{"formula": "BeZnSeTe", "sg": "P3m1", "case": "+1.5% biaxial strain in the (0001) plane", "xc": "MACE-MPA-0 (machine-learned potential)", "V/N [Å3/atom]": 23.8}
{"formula": "Bi4Te3SSe2", "sg": "Pm", "case": "-1% uniaxial strain along [001]", "xc": "r²SCAN+rVV10", "theoretical band-gap energy [eV]": 0.74}
{"formula": "rock-salt niobium(IV) carbide", "xc": "PBE", "electronic DOS in a window of about ±0.2 eV centered on the Fermi energy [states/eV per atom]": 0.372, "average vF [10⁵ m/s]": 8.009}
{"formula": "GaAl2BN4", "sg": "Pm", "xc": "HSE06", "theoretical band-gap energy [eV]": 4.52}
{"formula": "ZrO2", "sg": "P42/nmc", "xc": "AM05", "theoretical band-gap energy [eV]": 3.94, "experiment": "band gap 5.8 eV (tetragonal)"}
{"formula": "ScLaLuAlO6", "sg": "R3, no. 146", "xc": "SevenNet-l3i5 (machine-learned potential)", "bulk modulus B [GPa]": 149}
{"formula": "MgGe2SiO5", "sg": "P3m1, no. 156", "xc": "r²SCAN+rVV10", "remark": "doubtful: the gap is so narrow that the bands may be inverted", "hole effective mass (harmonic mean over directions) [m_0]": 1.894}
{"formula": "Fe2GaO4", "sg": "Imma, no. 74", "case": "(001) plane strained biaxially by -1.2%", "xc": "PBE", "remark": "doubtful", "electronic DOS in a window of about ±0.4 eV centered on the Fermi energy [states/eV per atom]": 0.515, "degree of spin polarisation around EF [%]": 3.47}
{"formula": "ScIn2P2As", "sg": "P-6m2", "case": "at 3 GPa", "xc": "PBE+D3(BJ)", "volumetric strain [%]": -7.326}
{"formula": "B20 cobalt monosilicide", "case": "(111) plane strained biaxially by +1.5%", "xc": "GFN1-xTB (tight binding)", "remark": "without LO-TO splitting", "highest Γ-point phonon frequency [cm^-1]": 407, "experiment": "unstrained CoSi (B20 cubic, P213): highest zone-centre phonon 423.4 cm⁻¹ (single crystal, 40 K, inelastic neutron scattering)"}
{"formula": "WC-type niobium mononitride", "case": "-3.6% biaxial strain in (10-10), no Poisson relaxation", "xc": "PBE", "lowest q = 0 optical phonon frequency ν_opt (minus sign if imaginary) [cm^-1]": 574.8}
{"formula": "YNiAl3", "sg": "Pnma, no. 62", "xc": "PBE", "maximum site-projected spin moment [Bohr magnetons]": 0.000}
{"formula": "Al5P4As", "sg": "I-4", "case": "+2.4% uniaxial strain along [001], other dimensions held", "xc": "r²SCAN", "average distance from each atom to its closest neighbor [Å]": 2.396, "minimum first-shell distance around Al [Å]": 2.388, "distance from Al to its farthest first-shell neighbor [Å]": 2.462}
{"formula": "Sr2RuNbO6", "sg": "I4/m, no. 87", "case": "(001) plane strained biaxially by -0.8%", "xc": "r²SCAN", "V/N [Å3/atom]": 12.5}
{"formula": "Pd2AgAu", "sg": "Fm-3m, no. 225", "xc": "PET-OMat-S (machine-learned potential)", "E_f [eV per atom]": -0.07}
{"formula": "SrAl2HfO6", "sg": "P4/mmm, no. 123", "case": "P = 1.5 GPa", "xc": "r²SCAN", "hole effective mass (harmonic mean over directions) [m_0]": 0.869}
{"formula": "HfW2ZrSi4", "sg": "Pm", "xc": "PBEsol", "electronic DOS in a window of about ±0.4 eV centered on the Fermi energy [states/eV per atom]": 0.497}
{"formula": "CuNbO3", "sg": "R-3, no. 148", "xc": "PBE", "remark": "without LO-TO splitting", "highest Γ-point phonon frequency [cm^-1]": 669}
{"formula": "rock-salt lithium bromide", "sg": "Fm-3m, no. 225", "case": "P = 5 GPa", "xc": "GW (G₀W₀@PBE)", "theoretical band-gap energy [eV]": 7.83, "experiment": "LiBr (Fm-3m) at ambient pressure: band gap 7.9 eV"}
{"formula": "Al2PAs", "sg": "P-4m2", "xc": "PBEsol", "bulk modulus B [GPa]": 79}
{"formula": "H2SeO4", "sg": "P2_12_12_1, no. 19", "xc": "HSE06@PBE", "theoretical band-gap energy [eV]": 5.67}
{"formula": "Sn2HfGeSi2N8", "sg": "Cm, no. 8", "xc": "PBEsol", "V/N [Å3/atom]": 11.0}
{"formula": "ZnTe", "sg": "F-43m", "case": "+1.6% biaxial strain in the (001) plane", "xc": "PBE+D3(BJ)", "V/N [Å3/atom]": 29.0, "experiment": "unstrained ZnTe (F-43m): volume 28.22 Å³/atom (diffraction)"}
{"formula": "TaNbO5", "sg": "Pm, no. 6", "case": "+1.5% biaxial strain in (001), no Poisson relaxation", "xc": "MACE-MPA-0 (machine-learned potential)", "remark": "doubtful", "energy difference ΔE with respect to the unstrained lattice [meV/atom]": 9.789, "average in-plane stress (tensile positive) [GPa]": 7.035}